Computed values

We ran DFT-PBEsol on Cr2Pd3Pt3 (space group #69) (spin polarization neglected) and found that its atomic volume is 13.9 Å3/atom.

When C20H16Br2 (space group #2) (+0.75% isotropic strain within the (001) plane) is calculated with r2SCAN+D3(BJ), the atomic volume is 10.4 Å3/atom. Measurements on unstrained C20H16Br2 (P-1) find a volume of 10.60 Å³/atom (133 K, diffraction).